DFT results

We ran MACE-MPA-0 (machine-learned potential) on orthorhombic IrMo₃Nb₄ in #47 (remark: without LO-TO splitting) and found that its ω_max(Γ) is 237 cm-1.
When rhombohedral ZnNaTeH in #166 is calculated with PET-OMat-S+D3(BJ) (machine-learned potential) (remark: without LO-TO splitting), the ω_max(Γ) is 1651 cm-1.
When tetragonal La₂SrSe₂F₄ in #139 is calculated with r²SCAN+D3(BJ) (remark: without LO-TO splitting), the ω_max(Γ) is 377 cm-1.
We ran rVV10 on trigonal VMoSe₂Te₂ in #156 (remark: without LO-TO splitting) and found that its ω_max(Γ) is 310 cm-1.
When orthorhombic GeSiO₄ in #65 (+1.5% shear strain between [001] and [100]) is calculated with DFT-PBEsol (remark: without LO-TO splitting), the ω_max(Γ) is 872 cm-1.
We ran PET-OMat-S (machine-learned potential) on tetragonal MoZrN in #129 (remark: without LO-TO splitting) and found that its ω_max(Γ) is 522 cm-1.
We ran PET-OMat-S (machine-learned potential) on BaLaS2F in P4/nmm (+0.5% biaxial strain in the (100) plane) (remark: without LO-TO splitting) and found that its ω_max(Γ) is 351 cm-1.
When Te in R-3 (at 1 GPa) is calculated with WC (remark: without LO-TO splitting), the ω_max(Γ) is 127 cm-1. Experimentally, Te (trigonal, P3121) at ambient pressure has a highest zone-centre phonon of 140 cm⁻¹ (300 K, Raman scattering).